At the HSE06 level, Cu₂SnSeS₂ in Cc, monoclinic shows a computed VBM–CBM gap of 0.57 eV. According to PBEsol, RuCo₂GeSi₂ in Amm2, orthorhombic has a magnetic moment per atom of 0.22 μB per atom. According to PET-OMat-S (machine-learned potential), Nb4W2Mo3 in P-3m1 (+1% biaxial strain in the (0001) plane) has an average volume per atom of 17.0 Å³/atom. At the PET-OMat-S (machine-learned potential) level, Zr₂RuGe₂ in P4/mbm, tetragonal shows a softest optical mode frequency at q = 0 (negative if unstable) of 86.49 cm⁻¹. According to TM, Ba2OsP2 in I4/mmm (at 1 GPa) has a magnetic moment per atom of 0.05 μB per atom. At the HLE17 level, W₂V₂S₅Te₃ in P3m1, trigonal (remark: doubtful) shows a density of electronic states g(E) within roughly 0.4 eV on either side of the Fermi level of 0.272 states/eV per atom and a largest atomic spin magnetic moment of 1.896 μB. According to PBEsol, aluminium phosphate (AlPO₄) in Cmcm, orthorhombic has a Debye temperature from elastic wave velocities of 810.0 K. In the lab, AlPO4 (α-quartz type, P3121) shows a Debye temperature of 492.5 K (298 K, from elastic constants, ultrasonic pulse). According to PBEsol, ZnMnAsO in P4/nmm (spins 90° spiral) has a magnetic moment per atom of 0.00 μB per atom. At the PBEsol level, FePd6Sb in P4/mmm (+1.5% biaxial strain in the (001) plane) shows an average volume per atom of 15.2 Å³/atom. At the rev-vdW-DF2 level, Hf₃ZrS₈ in R3̄m, rhombohedral (+3.6% strain along the [11̄00] axis, no transverse cell relaxation) shows a hole eff. mass (directional harmonic avg.) of 0.785 m₀ and a σ_uniaxial (tensile > 0) of 4.612 GPa. At the HSE06+D3 level, selenium monosulfide (SeS) in P1, triclinic (ε_biax = +1% in the (001) plane) shows an average volume per atom of 29.6 Å³/atom. According to HSE06, Cd₂Hg₂Te₃S in P1, triclinic (-3% [001] uniaxial strain) has a computed smallest valence-to-conduction band gap at the same k-point of 0.677 eV, a ΔE vs. the undeformed cell of 2.360 meV/atom and a σ_uniaxial (tensile > 0) of -0.733 GPa. According to r²SCAN, InGa2Se4 in P-42m (+2.4% biaxial strain in the (100) plane) has a unit cell dimension c of 6.319 angstrom, a D_calc of 4.844 g cm⁻³, a mean nearest-neighbour distance of 2.491 angstrom, a shortest center-to-vertex distance in the Se coordination polyhedron of 2.449 angstrom and a d_max from Se to its first coordination shell of 2.716 angstrom. At the PET-MAD-S 1.6 (machine-learned potential) level, In₃GaAsSb₃ in Pm, monoclinic shows a Hill-averaged shear modulus G_H of 23.64 GPa, a Hill-averaged Young's modulus of 60.66 GPa, a Poisson's ratio (Voigt–Reuss–Hill average) of 0.283, a Vickers hardness (empirical model) of 3.570 GPa, an aggregate compressional wave velocity V_P of 3.732 km s⁻¹ and a S-wave velocity of the polycrystalline material of 2.054 km s⁻¹. At the PBEsol+DMFT level, CoRu₅Sn₆ in C2/m, monoclinic shows a computed VBM–CBM gap of 0.00 eV. According to rVV10, C6H5NO3 in P21/m (at 1 GPa) has an electron effective mass of 2.11 m₀. At the N12 level, Fe7Co5MnNi in P4mm shows a density of electronic states g(E) within roughly 0.4 eV on either side of the Fermi level of 1.153 states/eV per atom, a spin polarization P close to the Fermi level of -48.97 % and a largest atomic spin magnetic moment of 2.632 μB. At the HISS level, Mg₅Ag₆Ga in Immm, orthorhombic shows a computed VBM–CBM gap of 0.00 eV. According to r²SCAN, Ba₄ZrTaRu₂O₁₂ in R3̄m, rhombohedral (ε_biax = +1% in the (0001) plane) has a strain component in the direction normal to (0001) of -0.695 %. At the HSE06 level, YNi2P2 in P4/nmm (remark: doubtful: it includes the strain energy of another functional's geometry) shows a formation energy of -1.08 eV per atom. At the rVV10 level, mercury(II) molybdate (HgMoO₄) in I4₁/a, tetragonal shows a softest optical mode frequency at q = 0 (negative if unstable) of 71.16 cm⁻¹. According to HSE06, Ba2La2Cu2Se3S3 in Pm (+3% biaxial strain in the (001) plane) has a d_max from Cu to its first coordination shell of 2.906 angstrom and a strain component in the direction normal to (001) of -1.951 %. At the PBEsol level, Ni₇Pt₂ in P3̄1m, trigonal shows a density of electronic states g(E) within roughly 0.2 eV on either side of the Fermi level of 1.656 states/eV per atom, a spin polarization P close to the Fermi level of -71.93 % and a largest atomic spin magnetic moment of 0.689 μB. At the MACE-MPA-0 (machine-learned potential) level, Mg₄S₂SeTe in P3m1, trigonal (ε_biax = +1% in the (0001) plane) shows an average volume per atom of 27.2 Å³/atom. According to HSE06, Sn₃Se₂Te in P2/m, monoclinic (fixed Ge₃Se₂Te cell) has a computed VBM–CBM gap of 0.00 eV. At the r²SCAN level, gallium(II) selenide (GaSe) in Fm3̄m, cubic shows a density of electronic states g(E) within roughly 0.2 eV on either side of the Fermi level of 0.415 states/eV per atom and an average band velocity magnitude at E_F of 9.589 10⁵ m/s. At the HSE06+D3 level, COSe in R3m (at 4 GPa) shows an electron effective mass of 1.09 m₀. According to r²SCAN, WAu₂ in P6/mmm, hexagonal has an average volume per atom of 16.7 Å³/atom. According to MACE-MPA-0 (machine-learned potential), InSbTe₂ in P4/mmm, tetragonal has a Hill-averaged shear modulus G_H of 14.10 GPa, a Hill-averaged Young's modulus of 37.27 GPa, an elastic constant C11 of 52.13 GPa, an elastic constant C12 of 38.50 GPa, an elastic constant C13 of 13.01 GPa and an elastic constant C33 of 79.42 GPa. According to PBEsol, zinc tungstate (ZnWO₄) in Pnc2, orthorhombic has a computed VBM–CBM gap of 2.27 eV. At the MS-B86bl level, rock-salt SiC in Fm-3m shows an average volume per atom of 8.3 Å³/atom. Measurements on SiC (24-layer polytype, R3m) find a volume of 10.37 Å³/atom (diffraction). According to rMS-RPBEl, YMn₂SnSi in I4mm, tetragonal (remark: not the ground state) has a density of electronic states g(E) within roughly 0.2 eV on either side of the Fermi level of 0.532 states/eV per atom, a spin polarization P close to the Fermi level of -40.59 % and a largest atomic spin magnetic moment of 2.366 μB.